Computed values

[r²SCAN+rVV10] (103) tetragonal SnBeAg2Se4 surface (I-42m, no. 121): surface energy = 0.52 J/m²
[r²SCAN+U, with HSE06's ε∞] rhombohedral NiZrB2O6 (R-3, no. 148): highest vibration at Γ, with the longitudinal shift = 1391 cm⁻¹
[HSE06 hybrid DFT] antifluorite K2O: calculated band gap = 3.15 eV
[r²SCAN+rVV10] Mg3HgTe4 (I-42m), (110) surface, against: water (remark: about 0.5 eV more on a face of like energy): semilocal ionisation energy = 5.88 eV, semilocal electron affinity = 3.97 eV
[r2SCAN meta-GGA] orthorhombic IrNiGe2 (Pmn2_1, no. 31): density = 11.27 g/cm³, energy above competing phases = -20 meV/atom, cohesive energy = 5.22 eV/atom, states at Fermi level = 0.16 per eV per atom
[r2SCAN meta-GGA] (100) monoclinic Ni4Hf3As4 surface (Pm, no. 6): adsorption energy of CO by r2SCAN = -1.464 eV
[r2SCAN meta-GGA] orthorhombic InSe (Pnnm, no. 58): net moment = 0.00 μB per atom
[r²SCAN+rVV10] monoclinic C6H4SBr2 (P2_1/c, no. 14): energy of formation = 0.11 eV per atom
[HSE06 hybrid DFT] monoclinic AuAgTe4 (P2/c, no. 13): calculated band gap = 0.00 eV [experiment: band gap = 0 eV (metallic, no gap)]
[HSE06 hybrid DFT] In8As7P (F-43m): calculated band gap with spin-orbit coupling = 0.42 eV
[r2SCAN meta-GGA] tetragonal GaZr2 (I4/mcm, no. 140): density = 6.86 g/cm³, energy above competing phases = -13 meV/atom, cohesive energy = 5.27 eV/atom, states at Fermi level = 0.85 per eV per atom
[r2SCAN meta-GGA] Pd2Si (P-62m), (11-21) surface: surface energy = 1.46 J/m²
[HSE06 hybrid DFT] monoclinic Ti7GaLa24O48 (Cm, no. 8): energy of formation = -3.37 eV per atom
[r2SCAN meta-GGA] hexagonal ZnPdBa (P6_3/mmc, no. 194): density = 6.43 g/cm³, energy above competing phases = -20 meV/atom, cohesive energy = 3.08 eV/atom, states at Fermi level = 0.49 per eV per atom
[r2SCAN meta-GGA] orthorhombic MgBa2As2 (Ibam, no. 72): energy of formation = -1.27 eV per atom
[r2SCAN meta-GGA] triclinic Hf7AgO16 (P1, no. 1): volume = 11.2 Å³ per atom
[r2SCAN meta-GGA] cubic Mo5Nb3 (Im-3m, no. 229): elongation of the equilibrium shape = 1, flatness of the equilibrium shape = 1, mean surface energy of the equilibrium shape = 2.96 J/m², formation energy of a 5 nm particle = 0.262 eV per atom, sphericity of the equilibrium shape = 0.97
[HSE06 hybrid DFT] AlCrO3 (R-3): calculated least direct gap = 5.37 eV
[r2SCAN meta-GGA] Ti3IrN (Cmcm): density = 8.65 g/cm³, energy above competing phases = 12 meV/atom, cohesive energy = 6.49 eV/atom, states at Fermi level = 0.36 per eV per atom
[r2SCAN meta-GGA] trigonal CrSc15C8 (P3m1, no. 156): density = 3.22 g/cm³, energy above competing phases = 59 meV/atom, cohesive energy = 5.71 eV/atom, states at Fermi level = 0.35 per eV per atom
[r²SCAN+rVV10] triclinic LiGeSbSe3 (P1, no. 1): energy of formation = -0.54 eV per atom
[r2SCAN meta-GGA] tetragonal Bi4NbTi4 (I4/m, no. 87): bulk modulus = 61 GPa
[r2SCAN meta-GGA] hexagonal TlLu3C2 (P6_3/mmc, no. 194): volume = 19.2 Å³ per atom
[r2SCAN meta-GGA] monoclinic TiY15Se16S16 (C2, no. 5): density = 4.63 g/cm³, energy above competing phases = 11 meV/atom, cohesive energy = 5.12 eV/atom, states at Fermi level = 0.03 per eV per atom